Formula, Space group, Case, expt., Functional, Remark, Result
gallium monoarsenide, -, -, "thermal conductivity 44 W/(m K) (zincblende, 298 K)", Boltzmann equation in the hybrid HSE06, -, "fraction of the lattice thermal conductivity due to wave-like tunneling at 300 K with the HSE06 hybrid functional 0.28 %; max-to-min anisotropy ratio of the phonon thermal conductivity at 300 K from HSE06 BTE calculations 1.00; min. principal κL (300 K, BTE, HSE06) 45.05 W/(m K); mean relative phonon linewidth at 300 K (HSE06) 0.5 %; mean phonon thermal conductivity at 300 K from Boltzmann transport with the HSE06 hybrid functional 45.05 W/(m K)"
Ti3Sb, I4/mcm, -, -, DFT (r2SCAN), -, ΔEf -0.37 eV atom⁻¹
In4GeSb2Te, I-42m, -, -, "r2SCAN, intrinsic part, bands filled at 300 K", -, SHC for spin along the spin-current direction (r2SCAN) 4 ħ/e S/cm; spin Hall conductivity (r2SCAN) 5 ħ/e S/cm
MgCdO2, Pna2_1, -, -, hybrid DFT (HSE06), -, calculated E_gap 2.90 eV
Li2CdI4, Pnma, (211) surface, -, r2SCAN+rVV10, perhaps lowered by a distortion, surface energy γ 0.25 J/m^2
Zn2TeS, I-42d, -, ZnS0.5Te0.5 (alloy): band gap 2.36 eV, hybrid DFT (HSE06), -, calculated minimum direct band gap 2.51 eV; calculated electronic band gap Eg with SOC included 2.37 eV
CrTiO4, I4_1/amd, -, -, r2SCAN+U, -, maximum local magnetic moment 1.96 μ_B; magnetic polarization J 0.44 T; energy advantage of parallel spin alignment over the best alternative arrangement 4 meV per magnetic atom
YNiGeSi, Cmcm, -, -, DFT (r2SCAN), -, ΔEf -0.84 eV atom⁻¹
Tl2SeBr4, I4/mmm, (101) surface, -, DFT (r2SCAN), -, surface energy γ 0.08 J/m^2
Bi5CuS8, C2, -, -, hybrid DFT (HSE06), -, calculated minimum direct band gap 0.79 eV
HoFe2Ge2, I4/mmm, -, "saturation moment per atom 1.94 μB (along c, 2 K, SQUID magnetisation at 55 kOe)", r2SCAN+rVV10, 4f moments left out, total magnetic moment per atom 1.05 μ_B/atom
strontium yttrium niobate, P2_1/c, -, -, "r2SCAN with independent particles and HSE06's gap, where absorption reaches 1 per μm", "by direct transitions alone, 0.20 eV above the indirect gap", photon energy at which the absorption coefficient reaches 1 μm⁻¹ 5.09 eV
defect chalcopyrite mercury gallium sulfide, I-4, -, -, "a thermal average over PBEsol's bands (fitted to HSE06's, with spin-orbit coupling)", -, n-type conductivity effective mass from HSE06 bands 0.231 m₀
LuSc(BO3)2, R-3, -, -, DFT (r2SCAN), -, shear modulus of elasticity 77 GPa; elastic modulus 201 GPa
Nb2SiC, P6_3/mmc, spin-orbit: if heavy, -, DFT (r2SCAN), -, "electron-phonon resistivity at 300 K along the direction of highest conductivity 12.54 uOhm cm; electrical resistivity anisotropy ratio (max/min) 1.97; phonon-limited resistivity at 77 K from the Ziman formula (r2SCAN, including any spin-orbit correction) 1.63 uOhm cm; (1/ρ)(dρ/dT) of the phonon-limited resistivity at 300 K in r2SCAN with any SOC correction 0.441 % per K; electron Drude lifetime τD at T = 300 K from r2SCAN, with spin–orbit correction if any 13.8 fs; unscreened free-carrier plasma energy (r2SCAN meta-GGA, any SOC correction included) 4.36 eV"
scheelite-type gadolinium orthovanadate, -, -, -, Boltzmann equation in r2SCAN, -, fraction of the phonon thermal conductivity carried by interband tunneling at 300 K (r2SCAN BTE) 5.03 %; r2SCAN BTE mode-averaged phonon linewidth normalized by frequency at 300 K 1.66 %